Simulation summary

formula, space group, method, remark, result, experiment
MnLa2O2Se2, "Cmc2_1, No. 36", DFT-HSE06, -, theoretical smallest direct gap 2.69 eV, -
GaCuF6, "R-3, No. 148", r²SCAN+U, -, theoretical smallest direct gap 2.29 eV, -
brownmillerite In2Sr2O5, "Ima2, No. 46", DFT-HSE06, -, theoretical smallest direct gap 2.36 eV; theoretical electronic band gap Eg with SOC included 2.35 eV; density 5.75 g/cm^3; E_hull (compound itself excluded from the hull) 28 meV/atom, -
AgTeO3, "P2_1/m, No. 11", r²SCANh, -, theoretical smallest direct gap 2.76 eV; density 6.85 g/cm^3; E_hull (compound itself excluded from the hull) -6 meV/atom, -
GeSi3O8, "P3_221, No. 154", DFT-HSE06, -, theoretical smallest direct gap 7.03 eV; theoretical electronic band gap Eg with SOC included 6.97 eV, -
Ga2Si2O7, P21/c, DFT-HSE06, -, theoretical smallest direct gap 5.89 eV; theoretical electronic band gap Eg with SOC included 5.85 eV, -
calcite-type GaBO3, "R-3c, No. 167", r²SCANh, -, theoretical smallest direct gap 6.14 eV; density 5.03 g/cm^3; E_hull (compound itself excluded from the hull) -31 meV/atom, -
K3Na(SO4)2, P-3m1, DFT-HSE06, -, theoretical smallest direct gap 7.73 eV, -
Cd3Te2S, "Cc, No. 9", DFT-HSE06, -, theoretical smallest direct gap 1.49 eV; density 5.45 g/cm^3; E_hull (compound itself excluded from the hull) 22 meV/atom, -
SnZn2SiN4, "Pc, No. 7", DFT-HSE06, -, theoretical smallest direct gap 2.98 eV; theoretical electronic band gap Eg with SOC included 2.89 eV, -
HgGd2O4, "P-3m1, No. 164", DFT-HSE06, -, theoretical smallest direct gap 3.84 eV; theoretical electronic band gap Eg with SOC included 3.62 eV, -
ErLiCl4, "P2/c, No. 13", DFT-HSE06, 4f levels left out, theoretical smallest direct gap 6.12 eV; theoretical electronic band gap Eg with SOC included 5.97 eV, -
ScCuTe2, "R3m, No. 160", DFT-HSE06, -, theoretical smallest direct gap 1.47 eV; theoretical electronic band gap Eg with SOC included 0.47 eV, -
NdAgCs2Br6, "Fm-3m, No. 225", DFT-HSE06, 4f levels left out, theoretical smallest direct gap 4.77 eV; theoretical electronic band gap Eg with SOC included 4.51 eV, -
ScCu2YTe4, "P2/m, No. 10", DFT-HSE06, -, theoretical smallest direct gap 1.15 eV; theoretical electronic band gap Eg with SOC included 0.49 eV, -
Al2Cu2TeS3, "C2, No. 5", DFT-r2SCAN, -, theoretical smallest direct gap 1.62 eV, -
YbF2, "P4_2/mnm, No. 136", DFT-HSE06, -, theoretical smallest direct gap 1.41 eV, -
WSe2, "R3m, No. 160", HSE06+D3, -, theoretical smallest direct gap 2.26 eV; density 9.97 g/cm^3; E_hull (compound itself excluded from the hull) -634 meV/atom, "WSe2 (2H, P63/mmc): smallest direct gap = 1.71 eV (77 K, A exciton transition energy, exciton binding not added); WSe2 (hexagonal, P63/mmc): density = 9 g/cm³"
CsAs3O8, "C2/c, No. 15", DFT-HSE06, -, theoretical smallest direct gap 4.65 eV; density 4.55 g/cm^3, -
TiGdNaO4, "Pbcm, No. 57", DFT-HSE06, -, theoretical smallest direct gap 4.23 eV; theoretical electronic band gap Eg with SOC included 4.21 eV, -
SbSiTe3, "R-3, No. 148", DFT-HSE06, -, theoretical smallest direct gap 0.98 eV; theoretical electronic band gap Eg with SOC included 0.71 eV, "band gap = 0.6 eV (powder, optical absorption edge)"
ZrTe4, "P2_1/m, No. 11", optB86b-vdW, -, theoretical smallest direct gap 0.26 eV, -
PdPbCl6, "R-3m, No. 166", DFT-HSE06, -, theoretical smallest direct gap 1.75 eV; theoretical electronic band gap Eg with SOC included 1.72 eV, -
CrAsO4, Pnma, DFT-HSE06, -, theoretical smallest direct gap 4.33 eV, -